In experiments on K2CaC2O6 (R-3m), the volume is 13.76 Å³/atom (diffraction). Calculations on bütschliite K₂CaC₂O₆ with MACE-MPA-0 (machine-learned potential) yield a volume of 15 Å³/atom.

With GFN1-xTB (tight binding), we obtain for ordered Sn₀.₄Si₀.₁Ge₀.₅ [No. 44] ((001) in-plane biaxial strain of +3%) a volume of 28 Å³/atom.

Calculations on Ga₄NPAs₂ [No. 40] with GFN1-xTB (tight binding) yield a volume of 20 Å³/atom.

With r²SCAN, we obtain for In₃GaTe₂Se₂ [No. 22] (at 3 GPa) a volume of 27 Å³/atom.

Calculations on RuNi3Si4 [Pm] (+0.5% biaxial strain in the (001) plane) with GFN1-xTB (tight binding) yield a volume of 14 Å³/atom.

Experimentally, MnTe (P63/mmc) has a volume of 25.70 Å³/atom (300 K, diffraction). Calculations on NiAs-type MnTe with PBE yield a volume of 23 Å³/atom.

With SCAN, we obtain for AgReS₄ [No. 141] a volume of 26 Å³/atom.

With PBE, we obtain for InGaAsSb [No. 25] (at 4.5 GPa) a volume of 27 Å³/atom.